Simulation summary

Experiment gives Sb (Pm-3m) a volume of 31.55 Å³/atom (diffraction). According to DFT (r2SCAN), Sb (Pm-3m) has an average volume per atom of 29.6 Å^3/atom. At the DFT (r2SCAN) level, SnPb2SiGe4 (Amm2) (-1.5% biaxial strain in the (010) plane) (remark: doubtful: the average over energy may be far from the value at the Fermi level itself, and can even change the other way) shows a DOS within ~0.2 eV of EF of 0.066 states/eV per atom. At the DFT (PBE) level, SiC4 (R3m) (+2% biaxial strain in the (0001) plane) shows an average volume per atom of 7.9 Å^3/atom. According to PBE+D2, hexagonal Si3As4 (#176) has an average volume per atom of 24.9 Å^3/atom. At the DFT (PBEsol) level, rhombohedral PbZnSSe (#160) (lattice fixed to that of CdZnSSe) shows a mean nearest-neighbor separation of 2.375 Å and a mean distance d_avg of the 4 nearest atoms from the Pb site of 2.697 Å. At the MACE-MPA-0 (machine-learned potential) level, hexagonal Laves phase HfAl2 (+3% (0001) biaxial strain) shows an average volume per atom of 18.1 Å^3/atom. According to DFT (PBEsol), tetragonal KLaZr2O6 (#121) (+4.5% (100) biaxial strain) has a c-axis lattice parameter of 8.768 Å, a density of 5.287 g/cm³, a mean nearest-neighbor separation of 2.211 Å, a shortest O–X distance (X in the first shell) of 2.087 Å, a longest O bond length in the first coordination shell of 2.228 Å and a strain component in the direction normal to (100) of -4.046 %. According to DFT (r2SCAN), Mg2NiV2O8 (Cmce) has a maximum site-projected spin moment of 1.660 Bohr magnetons. According to HSE06@PBE, cubic ordered Sn0.75Si0.25C (#215) (+0.8% (001) biaxial strain) has a computed band gap of 2.26 eV. According to DFT (PBE), orthorhombic K2CuAs (#63) (-1.5% (001) biaxial strain) has an average volume per atom of 28.4 Å^3/atom. According to MACE-MPA-0 (machine-learned potential), trigonal YLuO3 (#156) has a single-crystal elastic constant C44 of 83.50 GPa, a Poisson's ratio (Hill) of 0.357, an isotropic aggregate VP of 5.316 km/s, a vt (polycrystal) of 2.506 km/s and a Debye temperature from elastic constants of 354.6 K. In experiments on Fe0.5Ni0.5 (alloy, Fm-3m), the ordered moment is 2.6 μB (for Fe, neutron diffraction and magnetometry). According to DFT (r2SCAN), L10 NiFe has a DOS within ~0.2 eV of EF of 0.619 states/eV per atom, an avg. Fermi velocity vF of 4.952 10⁵ m/s, a spin polarisation of the electronic states near the Fermi level of -52.18 % and a maximum site-projected spin moment of 2.936 Bohr magnetons. According to PET-OMat-S (machine-learned potential), InAgCu2 (P-3m1) has a single-crystal elastic constant C44 of 32.22 GPa, a Poisson's ratio (Hill) of 0.393, an isotropic aggregate VP of 3.522 km/s, a vt (polycrystal) of 1.477 km/s and a Debye temperature from elastic constants of 195.0 K. At the DFT (PBEsol) level, a sheet of WSeTe (-1% uniaxial strain in its plane, at right angles to a shortest lattice vector) shows an a-axis length of 3.382 Å, a b-axis lattice constant of 5.765 Å, a mean nearest-neighbor separation of 2.577 Å, a thickness d from the bottommost to the topmost atom of 3.776 Å, a shortest W–X distance (X in the first shell) of 2.516 Å and a longest W bond length in the first coordination shell of 2.709 Å. At the DFT (PBEsol) level, trigonal GaAlNSb (#156) (remark: without LO-TO splitting) shows a maximum zone-center phonon frequency (no LO-TO splitting) of 613 cm^-1. At the r2SCAN+rVV10 level, YMn2O4 (R-3m) shows a net magnetic moment μ of 1.29 Bohr magnetons per atom.